Simulation summary

Within EAM (force field), AuNi6Pt (P4/mmm, No. 123) ((001) biaxial strain, ε = -2.25%) is found to have a cell volume per atom of 11.7 A^3/atom.
Within DFT (PBEsol), Al2CuNi (Cmme, No. 67) is found to have a cell volume per atom of 12.4 A^3/atom.
NiTi7 (Im-3m, No. 229) was studied in MEAM (force field), where its cell volume per atom equals 16.6 A^3/atom.
InNi4SbSn2 (Pmm2, No. 25) was studied in r2SCAN meta-GGA, where its cell volume per atom equals 16.2 A^3/atom.
HfSe2Te6Zr3 (P2/m, No. 10) was studied in rev-vdW-DF2, where its cell volume per atom equals 28.8 A^3/atom.
Within MACE-MPA-0 (machine-learned potential), Cd2Co2La4Zn (Pm, No. 6) ((001) biaxial strain, ε = -3%) is found to have a cell volume per atom of 24.6 A^3/atom.
Cu4Pd3Pt (P4/mmm, No. 123) (P4/mmm atomic arrangement with 50% mixed pairs) was studied in r2SCAN meta-GGA, where its cell volume per atom equals 13.3 A^3/atom.
vanadium(III) sulfide (R-3c, No. 167) was studied in DFT (PBEsol), where its cell volume per atom equals 15.0 A^3/atom.
In7Pb5 (Pmm2, No. 25) ((001) biaxial strain, ε = +0.75%) was studied in r2SCAN meta-GGA, where its cell volume per atom equals 28.8 A^3/atom.
ZnTe (P63mc) (started as P63mc (form 2)) was studied in r2SCAN meta-GGA, where its cell volume per atom equals 28.6 A^3/atom. Experimentally, ZnTe (F-43m) has a volume of 28.22 Å³/atom (diffraction).
BaAg2SiO3Se (Cmm2) (+1% biaxial strain in the (100) plane) was studied in HSE06 hybrid DFT, where its cell volume per atom equals 18.5 A^3/atom.
Within r2SCAN meta-GGA, CoLaZn3 (Pm-3m, No. 221) (remark: doubtful) is found to have a cell volume per atom of 19.4 A^3/atom.
Within rVV10, nevskite (bismuth monoselenide) (P-3m1, No. 164) (+1.5% uniaxial strain parallel to [1-100]) is found to have a cell volume per atom of 31.2 A^3/atom. As measured, unstrained BiSe (Fm-3m) has a volume of 26.87 Å³/atom (diffraction).
Within DFT-LDA, Ag2Cu2Pd3 (C2/m, No. 12) is found to have a cell volume per atom of 13.8 A^3/atom.
monoclinic barium bismuthate (C2/m, No. 12) was studied in DFT (PBEsol), where its cell volume per atom equals 16.4 A^3/atom. As measured, it has a volume of 16.42 Å³/atom (diffraction).
Within r2SCAN meta-GGA, BaNi2Zn3 (Cmcm, No. 63) is found to have a cell volume per atom of 17.8 A^3/atom.
Within PET-OMAD-S (machine-learned potential), InGaS3 (P61) is found to have a cell volume per atom of 23.3 A^3/atom.
Ba3F18GeSn2 (R32, No. 155) was studied in PET-MAD-S 1.6 (machine-learned potential), where its cell volume per atom equals 17.3 A^3/atom.
HfV3 (P4/nmm, No. 129) was studied in r2SCAN meta-GGA, where its cell volume per atom equals 15.4 A^3/atom.
hafnium disulfide (P-6m2, No. 187) was studied in DFT-LDA, where its cell volume per atom equals 21.0 A^3/atom.
CdHgSe6Zn4 (P3m1, No. 156) was studied in DFT (PBEsol), where its cell volume per atom equals 24.4 A^3/atom.
Within SevenNet-l3i5 (machine-learned potential), RbK2P (P4/mmm) (P4/mmm order with 67% unlike pairs) is found to have a cell volume per atom of 37.2 A^3/atom.
Within DFT (PBEsol), Ta2O5 (Cmmm) is found to have a cell volume per atom of 13.8 A^3/atom. As measured, Ta2O5 (Pmmm) has a volume of 12.73 Å³/atom (diffraction).
Within r2SCAN meta-GGA, HfLaO6Sb (P312, No. 149) is found to have a cell volume per atom of 14.4 A^3/atom.
IrNi8 (I4/mmm) was studied in r2SCAN meta-GGA, where its cell volume per atom equals 11.0 A^3/atom.
Ti2CrCoPt2Al2 (P4mm) was studied in PET-OMat-S (machine-learned potential), where its cell volume per atom equals 14.1 A^3/atom.
Zr5Ge3 (P63/mcm) (at 3 GPa) was studied in DFT (PBEsol), where its cell volume per atom equals 18.9 A^3/atom.
Within rVV10, C7H6ClN3O4S2 (P1, No. 1) ((001) biaxial strain, ε = +1%) (remark: doubtful: the cell isn't fully relaxed) is found to have a cell volume per atom of 11.4 A^3/atom. Measurements on unstrained C7H6ClN3O4S2 (P1) find a volume of 11.34 Å³/atom (130 K, diffraction).
NpS2 (P4/nmm, No. 129) was studied in r2SCAN meta-GGA, where its cell volume per atom equals 20.8 A^3/atom.
BiCu3InSn3 (Pmm2, No. 25) was studied in r2SCAN meta-GGA, where its cell volume per atom equals 22.8 A^3/atom.
Ti3Sn (Pmmn) was studied in r2SCAN meta-GGA, where its cell volume per atom equals 17.9 A^3/atom.
Zr2TiS6 (P-31c) was studied in rev-vdW-DF2, where its cell volume per atom equals 21.2 A^3/atom.